AlBeHO5Si (space group P21/c, No. 14)
functional: PBE+D3
static dielectric constant: 6.8
experiment: static permittivity 6.64 (a mean over directions, by parallel-plate capacitance, on a single crystal)

Cs4GeP4Se12 (space group Pca21, No. 29), lattice parameters and atomic positions from r2SCAN+rVV10
functional: r²SCAN0
computed least direct gap: 2.98 eV

W10O29 (space group P2/m)
functional: PBE
volume: 14.2 Å³/atom
experiment: volume 13.67 Å³/atom (diffraction)

zircon-type O4SiZr, at the r2SCAN geometry
functional: r²SCAN with independent particles and HSE06's gap
electronic permittivity: 3.57
experiment: electronic permittivity 3.84 (zircon, at optical frequencies, approximate)

B1 PbS
functional: PBE0
TO phonon at Γ: 28.8 cm⁻¹
experiment: zone-centre TO phonon 70 cm⁻¹ (far-infrared spectroscopy)

GdH2NO5 (space group P21, No. 4)
functional: PBE
computed band gap: 3.12 eV

Zr5Ge3 (space group P63/mcm)
functional: revPBE+D3
formation energy: -0.92 eV/atom

Br2LaS2Sb (space group P21/c, No. 14)
functional: AM05
volume: 28.8 Å³/atom
experiment: volume 28.48 Å³/atom (diffraction)

magnetite (Fe3O4)
functional: vdW-DF-cx
lattice constant a: 8.294 Å
experiment: a = 8.396 Å (inverse spinel)

CInTi2 MAX phase
functional: RPBE
volume: 15.6 Å³/atom

Mn2Mo3O8 (space group P63mc)
functional: r²SCAN+D4
volume: 11.3 Å³/atom
experiment: volume 11.48 Å³/atom (293 K, diffraction)

CuHgO6Se2 (space group P21/c, No. 14)
functional: LAK
volume: 15.3 Å³/atom
experiment: volume 14.51 Å³/atom (293 K, diffraction)

CsSCN (space group Pnma)
functional: r²SCANh
computed least direct gap: 5.47 eV

Cu (space group Fm-3m)
functional: r²SCAN+D3
elastic constant C33: 217 GPa
elastic constant C44: 101 GPa
elastic constant C66: 101 GPa
experiment: C44 75.4 GPa (fcc), C66 75.2 GPa (single crystal)

AuHf (space group P4/nmm, No. 129)
functional: r²SCAN+D4
formation energy: -0.57 eV/atom

BrCsI2Pb (space group Pnma, No. 62)
functional: HSEsol
lattice constant a: 8.944 Å
lattice constant b: 11.553 Å
lattice constant c: 8.518 Å

K2Mg(CO3)2 (space group R-3m)
functional: r²SCANh
bulk modulus: 65 GPa
experiment: bulk modulus 57 GPa (single crystal, synchrotron single-crystal XRD in a diamond-anvil cell)

hexagonal B2Mg
functional: HSEsol
isotropic shear modulus: 129 GPa
isotropic Young's modulus: 304 GPa
isotropic Poisson's ratio: 0.176
elastic constant C11: 446 GPa
elastic constant C12: 65.4 GPa
elastic constant C13: 33.8 GPa
experiment: shear modulus 115.3 GPa (ceramic, resonant ultrasound spectroscopy), Young's modulus 273.5 GPa (ceramic, resonant ultrasound spectroscopy), Poisson's ratio 0.181 (ceramic, resonant ultrasound spectroscopy)

Cl4CuRb2 (space group Cmce, No. 64)
functional: optB88-vdW
net magnetic moment: 0.14 μB/atom

BaGa2Si2O8 (space group C2/c)
functional: BLYP
volume: 15.6 Å³/atom
experiment: volume 14.66 Å³/atom (diffraction)

delafossite AgInO2 (space group R-3m, No. 166)
functional: SCAN
lattice constant a: 3.279 Å
lattice constant c: 18.879 Å
experiment: a = 3.276, c = 18.875 Å (3-layer polytype, powder X-ray diffraction)

LaTi2Al20 (space group Fd-3m)
functional: vdW-DF-cx
net magnetic moment: 0.00 μB/atom

B4K2O7 (space group P-1, No. 2)
functional: r²SCAN0
computed band gap: 7.70 eV

Os2Si3 (space group Pbcn)
functional: revPBE
computed least direct gap: 0.85 eV
experiment: band gap 2.3 eV (direct, approximate)

NaBrO3 (space group P213)
functional: MS2
elastic constant C33: 56.4 GPa
elastic constant C44: 16.2 GPa
elastic constant C66: 16.2 GPa
experiment: C44 15.1 GPa (298 K, ultrasonic pulse superposition)

CuFeS2 (space group I-42d), on the r2SCAN structure
functional: TASK
computed band gap: 0.74 eV
experiment: band gap 0.53 eV (chalcopyrite, 298 K)

aragonite (CCaO3)
functional: r²SCAN+rVV10
lattice constant a: 5.644 Å
lattice constant b: 4.940 Å
lattice constant c: 7.907 Å
experiment: a = 5.739, b = 4.962, c = 7.971 Å (diffraction, on the paper's own axes)

sursassite Al3H3Mn2O14Si3
functional: PBEsol
lattice constant a: 8.646 Å
lattice constant b: 5.751 Å
lattice constant c: 9.639 Å
cell angle β: 109.29 degrees

1T-PtS2 (space group P-3m1, No. 164)
functional: PBE
remark: it relaxed far from the starting structure; the highest polar mode's
TO phonon at Γ: 317 cm⁻¹

perovskite NaO3Os
functional: rev-vdW-DF2
spin moment of Os: 0.70 μB
experiment: ordered moment 1 μB (perovskite, for Os)

GaNi2V (space group Fm-3m, No. 225)
functional: PBEsol
formation energy: -0.32 eV/atom

C14 LaOs2
functional: PBEsol
volume: 18.7 Å³/atom
experiment: LaOs2 (Fd-3m): volume 19.29 Å³/atom (diffraction)